Calculated properties

## Ag3CuBe2Si2Se8 (P-4)
r2SCAN results
density ρ: 5.23 g cm⁻³
energy relative to the most stable decomposition products: 24 meV atom⁻¹
cohesive energy (E_coh): 3.58 eV atom⁻¹

## Ta3N (R-3c), (01-15)-oriented surface
r2SCAN results
work function Φ: 3.77 eV

## Sn2TiO4 (P4_2/mbc)
r2SCAN results
density ρ: 5.37 g cm⁻³
energy relative to the most stable decomposition products: 18 meV atom⁻¹
cohesive energy (E_coh): 5.40 eV atom⁻¹

## Co4Si3O12 (I-42d)
HSE06 results
theoretical smallest valence-to-conduction band separation at the same k-point: 3.90 eV

## Sn4Tl3CsS6 (P-1), (110)-oriented surface
r²SCAN+rVV10 results
valence band maximum below the vacuum level: 3.74 eV

## Ru7Ta (P-6m2)
the Boltzmann equation for a metal (r²SCAN, scaled by Ziman's formula, with PBEsol's spin-orbit correction) results
r2SCAN Ziman electron-phonon resistivity at 77 K, SOC-corrected where applicable: 3.20 μΩ cm

## AgHg2GaTe4 (Pmn21)
r²SCAN+rVV10 results
lattice thermal conductivity κ_a at 300 K from r2SCAN BTE calculations: 0.51 W/m·K
BTE-calculated b-direction phonon thermal conductivity κ_ph at 300 K in r2SCAN: 0.37 W/m·K
c-axis phonon thermal conductivity κ_ph at T = 300 K (Boltzmann transport equation, r²SCAN meta-GGA): 0.50 W/m·K
MFP below which phonons contribute 50% of κ_lat at 300 K (r²SCAN, BTE): 11.9 nm
directionally averaged lattice thermal conductivity κ_l at 300 K for a monoisotopic composition (Peierls–Boltzmann equation, r2SCAN): 0.46 W/m·K
4-phonon to total scattering rate ratio for heat-carrying modes (phonon BTE, r2SCAN, 300 K): 34.0 %

## Si13F42 (Pm)
HSE06 results
theoretical bandgap energy: 3.13 eV

## TaLaON2 (Pna2_1)
rev-vdW-DF2 results
net magnetic moment μ: 0.00 μB per atom

## InAlP2 (I-42d)
HSE06 results
theoretical bandgap energy: 2.34 eV
expt.: In0.5Al0.5P (zincblende random alloy, F-43m): smallest direct gap = 2.6 eV (film, low-temperature optical absorption)

## Ba2SiS4 (Pnma)
r²SCAN+rVV10 results
density ρ: 3.94 g cm⁻³
energy relative to the most stable decomposition products: -36 meV atom⁻¹
cohesive energy (E_coh): 5.00 eV atom⁻¹
expt.: density = 3.93 g/cm³ (orthorhombic, X-ray density)

## NbAlO4 (I4_1md), temperature: 300
r2SCAN results
lattice thermal conductivity along the most conductive direction at 300 K (BTE, r2SCAN): 7.19 W/m·K
directionally averaged lattice thermal conductivity κ_l at 300 K for a monoisotopic composition (Peierls–Boltzmann equation, r2SCAN): 6.64 W/m·K
4-phonon to total scattering rate ratio for heat-carrying modes (phonon BTE, r2SCAN, 300 K): 10.2 %
MFP below which phonons contribute 50% of κ_lat at 300 K (r²SCAN, BTE): 11.1 nm
lattice thermal conductivity κ_a at 300 K from r2SCAN BTE calculations: 7.19 W/m·K
BTE-calculated b-direction phonon thermal conductivity κ_ph at 300 K in r2SCAN: 7.19 W/m·K
expt.: NbAlO4 (C2/m): thermal conductivity = 2 W/(m K) (polycrystal, 90.6% dense, 298 K, laser flash with DSC heat capacity)

## GaFe2 (P-3m1)
r2SCAN results
net magnetic moment μ: 1.66 μB per atom

## TiNiK2O4 (Pca2_1)
r²SCAN+U results
density ρ: 3.27 g cm⁻³
energy relative to the most stable decomposition products: 92 meV atom⁻¹

## Ti2NiO5 (C2/c)
Meep, on r²SCAN+U with the gap of HSE06 results
wire grid polarizer contrast ratio at 193 nm: 39.5 dB
pass-axis transmittance of the wire grid at 193 nm: 26 %

## OsRuZrSi (P4/nmm), temperature: 300, bands: hse06, carriers: holes, doping: 19
strained cells' levels (r²SCAN, without spin-orbit coupling) results
deformation potential E_def of the valence band: 5.5 eV

## TiHgCs2O4 (P2_1/m)
r²SCAN+U results
theoretical smallest valence-to-conduction band separation at the same k-point: 2.30 eV
theoretical E_g (with SOC): 2.26 eV

## Ti5Fe7Sb4 (P-43m), double counting: fixed, bands: r2scan, kelvin: 600
r²SCAN+DMFT at 600 K with a fixed double counting, paramagnetic, with an assumed rate for phonons results
DMFT-calculated specific electrical resistance at 600 K: 236 μΩ cm

## TiO2 (P-31m)
HSE06 results
remark: without LO-TO splitting
highest phonon wavenumber at q = 0 (without LO–TO splitting): 810 cm⁻¹
expt.: TiO2 (rutile, P42/mnm): highest zone-centre phonon = 826 cm⁻¹ (B2g, highest Raman-active mode)

## half-Heusler SnCoTa (F-43m), temperature: 300, bands: hse06, carriers: holes, doping: 19
phonons at Γ and the response to a field (r²SCAN) results
static dielectric constant used in AMSET: 29.5
effective polar optical phonon energy ħω_po: 38 meV

## GaTl2Mg5 (I4/mcm), (101)-oriented surface
r2SCAN results
specific surface energy: 0.57 J m-2

## HfEr2S5 (Pbam)
r²SCAN+rVV10 results
G-modulus: 51 GPa
Young's modulus of elasticity: 128 GPa

## PtRhW (Imm2)
r2SCAN results
K_0: 312 GPa

## Sc4YO (Cmcm)
r2SCAN results
London magnetic penetration depth of the defect-free crystal (r2SCAN plus any SOC correction): 105 nm
clean-limit coherence length: 331 nm
electron–phonon coupling constant times mean square phonon energy (r2SCAN, including any spin–orbit correction): 180 meV²
logarithmic moment ω_log of the Eliashberg spectral function at the r2SCAN level, after any spin-orbit correction: 15.7 meV

## Cs2InAsTe (Ima2)
HSE06 results
theoretical bandgap energy: 2.03 eV

## Cu2ThP2 (P-3m1)
r2SCAN results
V/N: 18.1 Å^3/atom
expt.: volume = 18.18 Å³/atom (diffraction)

## Ga2Mg6N (P4/mmm)
r2SCAN results
E_f: -0.32 eV atom⁻¹

## SrSe3 (P-4), temperature: 300
Boltzmann equation in r²SCAN+rVV10 results
orientation-averaged phonon thermal conductivity at 300 K from r²SCAN Boltzmann transport calculations: 0.81 W/m·K
mean relative phonon linewidth at 300 K (dispersion-corrected r2SCAN): 3.3 %
off-diagonal share of the phonon thermal conductivity at 300 K (r2SCAN including dispersion interactions): 41 %

## Ag2CaSi2 (I4/mmm)
r2SCAN results
density ρ: 5.43 g cm⁻³
energy relative to the most stable decomposition products: 10 meV atom⁻¹
cohesive energy (E_coh): 3.73 eV atom⁻¹
DOS at the Fermi level: 0.26 per eV per atom

## OsW (Pmma)
r2SCAN results
net magnetic moment μ: 0.00 μB per atom

## Na3TaNb2O6 (P-6m2), temperature: 300
Boltzmann equation in r²SCAN results
orientation-averaged phonon thermal conductivity at 300 K from r²SCAN Boltzmann transport calculations: 28.35 W/m·K
r2SCAN phonon thermal conductivity κ_ph in the direction of poorest heat conduction at 300 K: 3.99 W/m·K
κ_ph anisotropy (most conductive over least conductive direction) at T = 300 K in r2SCAN: 10.2
average frequency-normalised phonon broadening at 300 K at the r2SCAN level: 0.9 %
fraction of the phonon thermal conductivity carried by interband tunneling at 300 K (r2SCAN BTE): 0.76 %

## PtAg2O2 (Immm)
HSE06+D3 results
theoretical bandgap energy: 1.38 eV